DFT results

Formula  Symmetry  Case  Functional  Remark  Result  experiment
K2VFCl4  P4/mmm  -  r²SCAN  -  net magnetic moment μ 0.25 Bohr magnetons per atom  -
Ba₂TiNbO₆  P4/mmm, No. 123  -  r²SCAN  -  DOS near E_F (about ±0.2 eV) 0.213 states/eV per atom  -
FePdSe₄  P2₁/c, No. 14  -  HSE  -  V/N 18.2 Å³ per atom  -
Au₄Ga₃Bi₃  P3m1, No. 156  -  r²SCAN  -  V/N 23.5 Å³ per atom  -
ordered Zn₀.₅Hg₀.₅S₀.₂₅Se₀.₇₅  P3m1, No. 156  +2.4% (0001) biaxial strain  PBEsol+U  -  V/N 25.0 Å³ per atom  -
wurtzite CdS  P63mc  -0.5% uniaxial strain along [1-100]  HSE  -  V/N 25.5 Å³ per atom  unstrained CdS (P63mc): volume = 25.12 Å³/atom (diffraction)
XeC2O4F2  C2/m  -  HSE06+D3(BJ)  -  calculated lowest direct band-gap energy E_dir 4.919 eV  -
Pd6TeSe7  Cm  -  r²SCAN  -  DOS near E_F (about ±0.4 eV) 0.390 states/eV per atom  -
Cd5BeS3Te3  Cm  -2.4% biaxial strain in the (001) plane  GGA-PBEsol  -  CBM effective mass 0.12 m0  -
hafnium germanate  I4̄m2, No. 119  keeping the TiGeO₄ lattice  HSE  -  calculated band gap 5.83 eV  -
C₄H₄Cl₂  P1̄, No. 2  4.5 GPa  rVV10  -  CBM effective mass 0.79 m0  -
Sc₃CP  Cmcm, No. 63  -  PET-OMAD-S (machine-learned potential)  -  E_f -0.98 eV atom⁻¹  -
C₂N₄O₄S₃  C2/c, No. 15  -  MACE-MPA-0 (machine-learned potential)  doubtful: it includes the strain energy of another functional's geometry  E_f 0.07 eV atom⁻¹  -
MgInAlTe₄  I4̄, No. 82  -  r²SCAN  -  E_f -0.68 eV atom⁻¹  -
PdAgCuS₄  Imma, No. 74  -  r²SCAN  -  unit cell dimension a 6.704 Å; unit cell dimension b 7.099 Å; lattice parameter c 10.99 Å; ρ 5.157 g/cm^3; average distance from each atom to its closest neighbor 2.352 Å; shortest center-to-vertex distance in the Ag coordination polyhedron 2.450 Å  -
Ta₃VMn₄Co₈  Pm3̄m, No. 221  +1.5% (111) biaxial strain  r²SCAN  -  net magnetic moment μ 1.50 Bohr magnetons per atom  -
LiNbRhAl  F4̄3m, No. 216  -  r²SCAN  -  E_f -0.61 eV atom⁻¹  -
mercurous iodide  I4/mmm, No. 139  2 GPa  r²SCAN  -  calculated band gap 1.42 eV  HgI (I4/mmm): band gap = 2.37 eV (at 300 K, by optical absorption, on a single crystal)
YFe₂Al₂  I4/mmm, No. 139  -  r²SCAN  -  net magnetic moment μ 0.77 Bohr magnetons per atom  -
Mg2Sc2Li  I4/mmm  -  GGA-PBEsol  -  E_f 0.07 eV atom⁻¹  -
ordered AlTa₀.₅Nb₀.₅O₄  Cm, No. 8  -  r²SCAN  -  E_f -3.20 eV atom⁻¹  -
cubic spinel zinc gallate  -  +1.6% uniaxial deformation along [001], cell otherwise fixed  PBEsol+U  doubtful  hole conductivity effective mass (directional harmonic mean) 1.703 m0  -
Mn₅Ga₂C₃  R3̄m, No. 166  keeping the Ti₅Ga₂C₃ lattice  GGA-PBEsol  -  average distance from each atom to its closest neighbor 2.201 Å; mean distance between the Mn site and its first-shell neighbors 2.052 Å  -
Ca3NbN3  Cmcm  -  vdW-DF-cx  -  calculated band gap 0.55 eV  -